PBE predicts that IrPtO4 (space group Pmmm) (-0.5% biaxial strain in the (001) plane) has a density of states within about 0.4 eV of the Fermi level of 0.504 states/eV per atom, an energy relative to the unstrained cell of 1.116 meV/atom and a mean in-plane stress, positive in tension of -2.998 GPa.
revPBE predicts that rhombohedral BaTiO3 (space group R3m) (remark: doubtful: it includes the strain energy of another functional's geometry) has an energy relative to the P4mm structure of -2.47 meV/atom.
PBEsol gives O4 Ti1 V1 (space group R-3m) a magnetic moment of 0.17 μB/atom.
Experimentally, unstrained LiF (Fm-3m) has a band gap of 14.2 eV. GW (G₀W₀@PBE) gives wurtzite lithium fluoride (space group P63mc) (+2% biaxial strain in the (0001) plane, other dimensions held) a calculated smallest direct gap of 11.74 eV.
When NaNiO2 (C2/m) is measured, the volume is 9.98 Å³/atom (diffraction). PBEsol gives NaNiO2 (sodium nickel oxide) (space group Cmcm) (spins alternating (110) planes) a volume of 9.8 Å³/atom.
vdW-DF predicts that Ga1 In4 Sb5 (space group R3m) (remark: doubtful) has a density of states within about 0.2 eV of the Fermi level of 0.041 states/eV per atom.
GFN1-xTB (tight binding) predicts that Ag1 Br2 Cu1 (space group P3m1) (+1.5% biaxial strain in the (0001) plane) has an electron effective mass of 0.52 m_e.
PBEsol gives Cu1 Fe1 (space group R-3m) a volume of 11.3 Å³/atom.
GFN1-xTB (tight binding) predicts that As2 Ga4 P1 Sb1 (space group Pm) (-3.6% biaxial strain in the (001) plane) has an energy relative to the unstrained cell of 23.72 meV/atom and a mean in-plane stress, positive in tension of -4.313 GPa.
EAM (force field) predicts that Ag1 Al1 (space group P213) has a lowest optical phonon at the zone centre (negative if imaginary) of 38.32 cm⁻¹.
PBEsol gives Al1 Ga2 In2 N5 (space group C222) (remark: doubtful: it includes the strain energy of another functional's geometry) an energy relative to the Imm2 order of 0.285 meV/atom.
r²SCAN gives C4 Hf2 Si1 W1 (space group P3m1) (at 6 GPa) a density of states within about 0.2 eV of the Fermi level of 0.362 states/eV per atom.
PBEsol gives Al2 In1 N3 (space group P63mc) (remark: doubtful) a mean electronic relative permittivity of 5.652 and a long-wavelength refractive index (mean over directions) of 2.377.
GFN1-xTB (tight binding) gives GaAlP2 (space group P-4m2) (+0.5% biaxial strain in the (001) plane) a volume of 22.0 Å³/atom.
PBEsol gives Li2VBiO6 (space group R3) (+1% biaxial strain in the (0001) plane) a strain normal to the (0001) plane of -0.310 %.
r²SCAN gives Hg3 P4 Sb2 (space group P-43m) (remark: doubtful) a density of states within about 0.2 eV of the Fermi level of 0.138 states/eV per atom.